Task: estimate the BLYP result for tetragonal CaCrMnP2 [I-4m2] (biaxially strained by +3% in the (100) plane, cell otherwise fixed).
Answer: average DOS within approximately ±0.2 eV of the Fermi level 0.633 states/eV per atom, spin polarization P close to the Fermi level -24.02 % and maximum local spin moment 1.638 μB

Q: What does N12 give for La2Rh [P-3m1]?
A: The average DOS within approximately ±0.2 eV of the Fermi level is 1.295 states/eV per atom, the average electron speed at the Fermi level is 2.870 10⁵ m/s, the unscreened plasma energy averaged over polarisation directions is 3.640 eV, the ab-plane unscreened plasma frequency is 3.726 eV, the intraband plasma frequency ω_p (E ∥ c) is 3.460 eV and the (ρλ)_avg over directions is 13.55 10⁻¹⁶ Ω m².

Task: estimate the DFT (LDA) result for tetragonal TiAgAl5 [P4/mmm].
Answer: average DOS within approximately ±0.2 eV of the Fermi level 0.401 states/eV per atom

Q: What does DFT-HSE06 give for La2PtAl3 [R-3m] (at 2 GPa)?
A: The average DOS within approximately ±0.2 eV of the Fermi level is 0.426 states/eV per atom.

Task: estimate the DFT-HSE06 result for orthorhombic Ta3Cr [Immm] (constrained to the V3Cr lattice).
Answer: average DOS within approximately ±0.2 eV of the Fermi level 0.521 states/eV per atom and average electron speed at the Fermi level 6.808 10⁵ m/s

Q: What does HSE12s give for tetragonal NbZrTa2Ge2 [I4mm]?
A: The average DOS within approximately ±0.2 eV of the Fermi level is 0.286 states/eV per atom.

Q: What does DFT-PBEsol give for orthorhombic MgTi2Ta [Cmmm] (constrained to the MgSc2Ta lattice)?
A: The average DOS within approximately ±0.2 eV of the Fermi level is 0.916 states/eV per atom, the average electron speed at the Fermi level is 2.285 10⁵ m/s, the unscreened plasma energy averaged over polarisation directions is 3.087 eV and the (ρλ)_avg over directions is 15.88 10⁻¹⁶ Ω m².

Task: estimate the optB86b-vdW result for tetragonal SrCaLa2Au [P4/mmm] (constrained to the SrCaLa2Rh lattice).
Answer: average DOS within approximately ±0.2 eV of the Fermi level 1.452 states/eV per atom

Task: estimate the DFT-r2SCAN result for Ti5Ni3 [P4/mmm].
Answer: average DOS within approximately ±0.2 eV of the Fermi level 0.964 states/eV per atom, Hill shear modulus 50.16 GPa, isotropic Young's modulus in the Voigt–Reuss–Hill (VRH) scheme 135.6 GPa, elastic constant C11 230.6 GPa, elastic constant C12 105.1 GPa and elastic constant C13 135.1 GPa

Q: What does r2SCAN-L give for hexagonal Ti3Pt2NiGa3 [P-62m]?
A: The average DOS within approximately ±0.2 eV of the Fermi level is 0.604 states/eV per atom.

Task: estimate the revTPSS result for tetragonal Mo2Ag2Cu [I4mm] (+2.4% uniaxial deformation along [001], cell otherwise fixed).
Answer: average DOS within approximately ±0.2 eV of the Fermi level 0.724 states/eV per atom

Q: What does OFR2 give for monoclinic InGa2AlSb4 [C2/m]?
A: The average DOS within approximately ±0.2 eV of the Fermi level is 0.507 states/eV per atom.

Task: estimate the DFT (LDA) result for tetragonal Zr4TiIn [P4/mmm].
Answer: average DOS within approximately ±0.2 eV of the Fermi level 1.095 states/eV per atom

Task: estimate the WC result for monoclinic InGa3NAs3 [Pm].
Answer: average DOS within approximately ±0.2 eV of the Fermi level 0.052 states/eV per atom

Q: What does rVV10 give for trigonal ZrPt2S2Te4 [P3m1]?
A: The average DOS within approximately ±0.2 eV of the Fermi level is 0.473 states/eV per atom, the Hill shear modulus is 26.03 GPa, the isotropic Young's modulus in the Voigt–Reuss–Hill (VRH) scheme is 65.46 GPa, the elastic constant C11 is 115.0 GPa, the elastic constant C12 is 36.26 GPa and the elastic constant C13 is 26.66 GPa.

Q: What does DFT-HSE06 give for Nb4C2SiSn [P-6m2]?
A: The average DOS within approximately ±0.2 eV of the Fermi level is 0.391 states/eV per atom.

Q: What does DFT-PBEsol give for B19 TiAu?
A: The average DOS within approximately ±0.2 eV of the Fermi level is 0.970 states/eV per atom, the average electron speed at the Fermi level is 3.201 10⁵ m/s, the spin polarization P close to the Fermi level is 8.37 % and the maximum local spin moment is 0.431 μB.
Experimentally, it has an ordered moment of 0.15 μB (for Ti, at 2 K, by neutron diffraction, on a polycrystal).

Q: What does DFT-r2SCAN give for rhombohedral Au4SrAs2 [R-3m]?
A: The average DOS within approximately ±0.2 eV of the Fermi level is 0.176 states/eV per atom.

Q: What does DFT-PBEsol give for Nb2Pt [I4/mcm] (at 12 GPa)?
A: The average DOS within approximately ±0.2 eV of the Fermi level is 0.940 states/eV per atom.

Q: What does DFT-r2SCAN give for Rh2CuAl3 [P-3m1]?
A: The average DOS within approximately ±0.2 eV of the Fermi level is 0.444 states/eV per atom, the unscreened plasma energy averaged over polarisation directions is 6.383 eV, the ab-plane unscreened plasma frequency is 6.409 eV, the intraband plasma frequency ω_p (E ∥ c) is 6.331 eV, the (ρλ)_avg over directions is 8.811 10⁻¹⁶ Ω m² and the product of resistivity and electron mean free path in the ab plane is 8.839 10⁻¹⁶ Ω m².

Q: What does DFT (LDA) give for tetragonal Hf2RhGa [P4/mmm]?
A: The average DOS within approximately ±0.2 eV of the Fermi level is 0.840 states/eV per atom and the average electron speed at the Fermi level is 4.037 10⁵ m/s.

Q: What does mBEEF give for CdSc2ZrO [P4/mmm]?
A: The average DOS within approximately ±0.2 eV of the Fermi level is 0.560 states/eV per atom.

Task: estimate the r2SCAN+SOC result for Y2Au2In [Cmmm].
Answer: average DOS within approximately ±0.2 eV of the Fermi level 0.527 states/eV per atom

Task: estimate the HISS result for tetragonal CaTiPt2Ga [I-4m2].
Answer: average DOS within approximately ±0.2 eV of the Fermi level 0.609 states/eV per atom